SevenNet-l3i5 (machine-learned potential) gives rhombohedral CuScGaO4 (R3m) a lowest optical phonon at the zone centre (negative if imaginary) of 83.60 cm⁻¹. PET-OMat-S (machine-learned potential) predicts that purple plague (AuAl2) (Fm-3m) (+0.75% uniaxial strain along [001]) has a lowest optical phonon at the zone centre (negative if imaginary) of 200.7 cm⁻¹. PET-OMat-S (machine-learned potential) gives tetragonal ZnCdTe2 (P-4m2) (+2.4% biaxial strain in the (001) plane) a lowest optical phonon at the zone centre (negative if imaginary) of 43.92 cm⁻¹. PBEsol gives 4H-SiC (+1% biaxial strain in the (0001) plane) a lowest optical phonon at the zone centre (negative if imaginary) of 188.7 cm⁻¹ and a mean electronic relative permittivity of 7.253. Experiment gives unstrained SiC (4-layer polytype, P63mc) an electronic permittivity of 6.78 (along c, fit to measured refractive indices). PBEsol predicts that orthorhombic HfGeO4 (P21212) has a lowest optical phonon at the zone centre (negative if imaginary) of 102.8 cm⁻¹. PBEsol predicts that trigonal InGaPAs (P3m1) (at 1 GPa) has a lowest optical phonon at the zone centre (negative if imaginary) of 47.30 cm⁻¹. PET-OMat-S (machine-learned potential) gives tetragonal CaMnZn (P4/nmm) a lowest optical phonon at the zone centre (negative if imaginary) of 96.59 cm⁻¹. PBEsol gives GaAlN2 (P3m1) (+1.6% biaxial strain in the (0001) plane) a lowest optical phonon at the zone centre (negative if imaginary) of 120.4 cm⁻¹, a mean electronic relative permittivity of 5.212, a long-wavelength refractive index (mean over directions) of 2.283 and a birefringence (extraordinary less ordinary index) of 0.022. When Al0.5Ga0.5N (alloy, P63mc) is measured, the electronic permittivity is 4.4 (film, in the basal plane, infrared ellipsometry). PBEsol gives rhombohedral Al4C3 a lowest optical phonon at the zone centre (negative if imaginary) of 167.8 cm⁻¹, a mean electronic relative permittivity of 8.106 and a long-wavelength refractive index (mean over directions) of 2.847. As measured, it has a refractive index of 2.7 (hexagonal, at 589 nm). EAM (force field) gives hcp Ru (+1% biaxial strain in the (0001) plane, other dimensions held) a lowest optical phonon at the zone centre (negative if imaginary) of 176.6 cm⁻¹. PET-OMat-S (machine-learned potential) gives trigonal ZnGeN2 (P3m1) (on the lattice of ZnSiN2) a lowest optical phonon at the zone centre (negative if imaginary) of 85.42 cm⁻¹. PBE predicts that wurtzite CdTe (P63mc) has a lowest optical phonon at the zone centre (negative if imaginary) of 28.75 cm⁻¹. GFN1-xTB (tight binding) gives orthorhombic Al4PAs2Sb (Amm2) a lowest optical phonon at the zone centre (negative if imaginary) of -42.73 cm⁻¹. PET-OMAD-S (machine-learned potential) gives TaNbAsP (Cm) a lowest optical phonon at the zone centre (negative if imaginary) of 91.92 cm⁻¹. PBEsol predicts that orthorhombic PTaO4 (Cmmm) (+1% uniaxial strain along [010]) has a lowest optical phonon at the zone centre (negative if imaginary) of 141.4 cm⁻¹. PET-MAD-S 1.6 (machine-learned potential) predicts that trigonal HfSiC2 (P3m1) has a lowest optical phonon at the zone centre (negative if imaginary) of 59.06 cm⁻¹.